Simulation summary

Crystal	Symmetry	System	measured	Method	Remark	Result
SrZrNi₂Sb₂	R3m	-	-	SevenNet-0 (machine-learned potential)	-	mean atomic volume 23.3 Å^3/atom
Mn₅B₂	C2/c	+1% strain applied along the [010] axis	-	r²SCAN	-	mean atomic volume 11.3 Å^3/atom
C₁₄H₁₄Cl₂N₂OZn	P1̄	-	-	r²SCANh	-	theoretical Eg 2.59 eV
BaCa₂Sn	Cmcm	(001) biaxial strain, ε = +1.6%	-	AM05	-	density of states within about 0.2 eV of the Fermi energy 0.525 states/eV per atom; E_strain 2.100 meV/atom; mean in-plane normal stress in the tension-positive convention 0.592 GPa
Ca₂LaInS₄	Imma	ordered Imma structure with 46% unlike-atom pairs	-	PBEsol	-	formation enthalpy -1.74 eV atom⁻¹
CaRhCoP₂	I4̄m2	(100) biaxial strain, ε = -0.75%	-	N12	-	density of states within about 0.2 eV of the Fermi energy 0.635 states/eV per atom; DOS spin polarization near EF 8.61 %; highest spin moment of any atom 0.434 μ_B
C₄H₅N₃Se₅	P1̄	-	-	rVV10	doubtful: the cell isn't fully relaxed	formation enthalpy 0.19 eV atom⁻¹
Pd₁₂In₃Sn	P4/mmm	-	-	LDA	-	theoretical Eg 0.00 eV
CaCo₃CuB	P6/mmm	(0001) biaxial strain, ε = +1.5%	-	r²SCAN	-	magnetic moment 0.47 μB/atom
CaLa₂O₄	Fd3̄m	-	-	PBEsol	without LO-TO splitting	highest Γ-point phonon frequency 478 cm-1
BeZn3Se4	P-43m	+3% uniaxial strain along [001]	-	r²SCAN	-	mean atomic volume 21.5 Å^3/atom
ScInGaAlO6	R3	-	-	SevenNet-0+D3(BJ) (machine-learned potential)	-	stiffness matrix element C44 66.65 GPa; Hill-averaged Poisson ratio 0.289; polycrystalline longitudinal sound velocity 6.710 km/s; isotropic aggregate VS 3.655 km/s; θD from the mean sound velocity 555.0 K
O	P4₁2₁2	external pressure of 2 GPa	-	PBEsol+D3	-	magnetic moment 1.00 μB/atom
CdHgSe₂	P4/mmm	-	-	MACE-MPA-0 (machine-learned potential)	-	mean atomic volume 24.2 Å^3/atom
Ta₅Nb₃N₈	Amm2	-	-	r²SCAN	-	mean atomic volume 10.6 Å^3/atom
Sc₄Co₂NiZn	R3̄m	+1.5% strain applied along the [11̄00] axis	-	MACE-MPA-0 (machine-learned potential)	-	E_strain 1.282 meV/atom; applied uniaxial stress (σ > 0 for tension) 1.676 GPa
TaNbNi₂Si₂	Pmn2₁	external pressure of 4 GPa	-	PBEsol	-	theoretical Eg 0.00 eV
C₄H₇BrINTe₂	Cc	external pressure of 9 GPa	-	HSE06	-	electron effective mass 1.28 mₑ
Na₃SbTe₄	Cmmm	-	-	r²SCAN-L	-	density of states within about 0.2 eV of the Fermi energy 0.337 states/eV per atom
SnTe	P6₃/mmc	-	SnTe (Fm-3m): volume 31.55 Å³/atom (diffraction)	r²SCAN+rVV10	-	mean atomic volume 32.4 Å^3/atom
CuGeNS	R3m	-	-	HLE17	-	theoretical Eg 0.00 eV
LaScOS2	P4/nmm	on the lattice of LaScOSe2	-	PBEsol	-	hole conductivity effective mass (directional harmonic mean) 0.848 mₑ; median optical transition energy E_med 4.799 eV
SrNb2O5	Cmmm	-	-	LDA	-	density of states within about 0.4 eV of the Fermi energy 0.215 states/eV per atom
Fe₄ZnGaN₂	P6̄m2	-	-	HSE06	doubtful: the cell isn't fully relaxed	mean atomic volume 11.3 Å^3/atom
CsLiCdSe₂	Cm	-	-	LDA	-	hole conductivity effective mass (directional harmonic mean) 0.744 mₑ
YC	F-43m	-	-	PBEsol	-	mean atomic volume 19.6 Å^3/atom
BaSr₂Lu₂O₆	I4/mmm	cell parameters taken from BaSr₂Sc₂O₆	-	LDA	-	hole conductivity effective mass (directional harmonic mean) 1.964 mₑ
ZrNiGe	Pnma	+2% strain applied along the [100] axis	-	r²SCAN	-	maximum distance from Ni to its first-shell neighbors 3.161 angstrom; ⟨ε⊥⟩ -0.498 %
TiP₄	Cmmm	-	-	rVV10	-	mean atomic volume 16.9 Å^3/atom
KRhF₆	R3̄	(101̄0) biaxial strain, ε = -1%	-	PBEsol	-	magnetic moment 0.25 μB/atom
NaTi2O4	Pnma	-	-	r²SCAN	-	magnetic moment 0.14 μB/atom
CdI2-type SnSe₂	-	-	band gap 1.02 eV	HSE06+D3(BJ)	-	theoretical Eg 1.32 eV